We ran LDA on MoAu3Zn2 (space group P4/mmm) and found that its volume is 15.1 Å³ per atom.
We ran PET-MAD-S 1.6 (machine-learned potential) on AlSiP (space group R3m, rhombohedral) (+0.75% isotropic strain within the (11-20) plane) and found that its volume is 20.8 Å³ per atom.
We ran vdW-DF3-opt2 on rhombohedral graphite (C) (space group R-3m, rhombohedral) (-1.2% isotropic strain within the (0001) plane) and found that its volume is 8.4 Å³ per atom. When unstrained C (R-3m) is measured, the volume is 8.74 Å³/atom (diffraction).
We ran PET-OMat-S (machine-learned potential) on W3VC2Si2 (space group P3m1, trigonal) and found that its volume is 12.6 Å³ per atom.
When Cd2SeTe (space group R3m) (-2% uniaxial strain along [0001]) is calculated with r²SCAN, the volume is 31.7 Å³ per atom.
When Ga2AlPAs2 (space group I-4m2, tetragonal) (-0.8% isotropic strain within the (001) plane) is calculated with PET-OMAD-S (machine-learned potential), the volume is 21.7 Å³ per atom.
We ran OFR2 on CaGa2SiPN3 (space group Cm, monoclinic) and found that its volume is 13.8 Å³ per atom.
We ran PBEsol on KLiSnS2 (potassium lithium tin sulfide) (space group C2/m, monoclinic) (P = 4 GPa) and found that its volume is 21.9 Å³ per atom.
We ran OFR2 on Ti6BSb2 (space group P-62m, hexagonal) and found that its volume is 16.4 Å³ per atom.
When Sn4SSeTe2 (space group R3m, rhombohedral) (+1.2% isotropic strain within the (11-20) plane) is calculated with PET-OMat-S (machine-learned potential), the volume is 30.2 Å³ per atom.
We ran r2SCAN+D3(BJ) on SrO2 (space group Cmcm) (+0.75% uniaxial strain along [001]) and found that its volume is 17.2 Å³ per atom. When unstrained SrO2 (I4/mmm) is measured, the volume is 13.76 Å³/atom (diffraction).
When MgZnS2 (space group I-42d) is calculated with PBEsol, the volume is 20.8 Å³ per atom.
When stannite-type Cu2MnSnSe4 (+2% isotropic strain within the (001) plane) is calculated with PBEsol, the volume is 23.1 Å³ per atom.
We ran PET-OMat-S (machine-learned potential) on LuAl2Si2 (lutetium aluminum silicide) (space group P-3m1, trigonal) (-0.8% isotropic strain within the (0001) plane) and found that its volume is 19.3 Å³ per atom.
When Sc6P3TeSe2 (space group C2/m, monoclinic) is calculated with HSE06, the volume is 20.2 Å³ per atom.
When NaBa4CuC2O10 (space group I-42m, tetragonal) (P = 3 GPa) is calculated with PBEsol, the volume is 13.7 Å³ per atom.
We ran LDA on intermetallic MnNi3Ga2 (space group P-3m1, trigonal) and found that its volume is 11.3 Å³ per atom.
When Al2BAs3 (space group P3m1, trigonal) is calculated with PET-OMAD-S (machine-learned potential), the volume is 19.8 Å³ per atom.
We ran PBEsol on ordered Ti2Mg0.25Cd0.75 (space group C2/m, monoclinic) and found that its volume is 17.7 Å³ per atom.
We ran PET-MAD-S 1.6 (machine-learned potential) on In3GaP3As (space group Pm, monoclinic) (P = 4 GPa) and found that its volume is 23.6 Å³ per atom.
We ran MACE-MPA-0 (machine-learned potential) on SrCaY2Au4Zn4 (space group C2/m, monoclinic) (+1.2% isotropic strain within the (001) plane) and found that its volume is 23.2 Å³ per atom.
We ran OFR2 on Fe8B3C (space group P422, tetragonal) and found that its volume is 8.8 Å³ per atom.
When Al4PAs2Sb (space group R3m, rhombohedral) (+3% strain applied along the [0001] axis) is calculated with SCAN, the volume is 24.1 Å³ per atom.
We ran MACE-MPA-0 (machine-learned potential) on intermetallic NbVMn2 (space group Cmmm, orthorhombic) and found that its volume is 13.2 Å³ per atom.